Ca2Pt2Si [C2/c] was studied in GGA-PBEsol, where its mean atomic volume equals 20.2 Å^3/atom.
Within r²SCAN, Ta6BeGe [Pm-3] is found to have a mean atomic volume of 16.6 Å^3/atom.
C3 Tb2 W2 [#12] was studied in r²SCAN, where its mean atomic volume equals 14.9 Å^3/atom.
Within GGA-PBE, Ir1 Li2 Mg1 Si1 [#160] is found to have a mean atomic volume of 14.4 Å^3/atom.
Within GGA-PBEsol, Ba1 Sb8 Zn1 [#129] is found to have a mean atomic volume of 28.8 Å^3/atom.
Measurements on KSr(CO3)F (P-6m2) find a volume of 16.07 Å³/atom (293 K, diffraction). Within r²SCAN, potassium strontium carbonate fluoride [#187] is found to have a mean atomic volume of 16.0 Å^3/atom.
As measured, TbTe (Fm-3m) has a volume of 28.89 Å³/atom (diffraction). Within r²SCAN, terbium monotelluride [#194] is found to have a mean atomic volume of 29.6 Å^3/atom.
Measurements on Ge1 Na1 Nb1 O5 (P21/c) find a volume of 12.87 Å³/atom (diffraction). Ge1 Na1 Nb1 O5 [#9] was studied in r²SCAN, where its mean atomic volume equals 12.9 Å^3/atom.
Lu2 Se4 Zn1 [#227] was studied in r2SCAN+rVV10, where its mean atomic volume equals 25.3 Å^3/atom.
H2 O4 Pb3 [#114] was studied in r2SCAN+rVV10, where its mean atomic volume equals 16.2 Å^3/atom.
Within r2SCAN+rVV10, As1 K1 Mn1 [#129] is found to have a mean atomic volume of 24.2 Å^3/atom.
Au1 Ba1 Cs1 Hg3 [#156] was studied in GGA-PBEsol, where its mean atomic volume equals 33.2 Å^3/atom.
cadmium mercury tetrathiocyanate [#23] was studied in r²SCAN, where its mean atomic volume equals 22.3 Å^3/atom.
In the lab, PtBi2 (Pa-3) shows a volume of 25.09 Å³/atom (diffraction). Within r2SCAN+rVV10, platinum dibismuthide [#225] is found to have a mean atomic volume of 26.0 Å^3/atom.
CsTa3Te3 [Cmcm] was studied in r2SCAN+rVV10, where its mean atomic volume equals 33.4 Å^3/atom.
Measurements on MgSn(BO3)2 (R-3) find a volume of 9.55 Å³/atom (diffraction). Within r2SCAN+rVV10, dolomite-type MgSn(BO3)2 is found to have a mean atomic volume of 9.5 Å^3/atom.
In experiments on K3VO4 (I-42m), the volume is 17.82 Å³/atom (diffraction). Within r²SCAN, tripotassium vanadate [#31] is found to have a mean atomic volume of 20.1 Å^3/atom.
Experiment gives PbBi2Nb2O9 (I4/mmm) a volume of 13.78 Å³/atom (diffraction). paraelectric lead bismuth niobate was studied in r²SCAN, where its mean atomic volume equals 13.5 Å^3/atom.
Within r2SCAN+rVV10, CsAlSi [P63/mmc] is found to have a mean atomic volume of 32.2 Å^3/atom.
half-Heusler YNiBi was studied in r2SCAN+rVV10, where its mean atomic volume equals 22.1 Å^3/atom.
Within r²SCAN, As1 Li1 Sc1 [#62] (NM calculation) is found to have a mean atomic volume of 17.1 Å^3/atom.
Within r²SCAN, Nb1 Ti3 [#63] is found to have a mean atomic volume of 17.7 Å^3/atom.
Within r²SCAN, Ge1 H1 Rh1 Sr1 [#129] is found to have a mean atomic volume of 18.3 Å^3/atom.
Within r²SCAN, Hf1 Ni1 Rh5 V1 [#123] is found to have a mean atomic volume of 13.8 Å^3/atom.
Within GGA-PBEsol, Na2Sr2Tl [I4/mmm] is found to have a mean atomic volume of 37.6 Å^3/atom.
Within r²SCAN, Zn1 Zr3 [#123] (NM calculation) is found to have a mean atomic volume of 21.0 Å^3/atom.
LaAgCd [P-6m2] was studied in r²SCAN, where its mean atomic volume equals 25.5 Å^3/atom.
In experiments on Ag2TeO3 (P21/c), the volume is 15.13 Å³/atom (diffraction). Within r2SCAN+rVV10, silver tellurite [#14] is found to have a mean atomic volume of 14.7 Å^3/atom.
Experimentally, BeCl2 (Ibam) has a volume of 22.58 Å³/atom (diffraction). Within r²SCAN, α-beryllium chloride [#72] is found to have a mean atomic volume of 23.7 Å^3/atom.
As measured, SbTeI (C2/m) has a volume of 34.63 Å³/atom (diffraction). antimony telluroiodide [#12] was studied in vdW-DF3-opt2, where its mean atomic volume equals 35.1 Å^3/atom.
In the lab, MgTl (Pm-3m) shows a volume of 23.88 Å³/atom (diffraction). Within r2SCAN+rVV10, CsCl-type MgTl is found to have a mean atomic volume of 23.5 Å^3/atom.
Within r²SCAN, Ge2 Ni1 S2 [#14] is found to have a mean atomic volume of 17.1 Å^3/atom.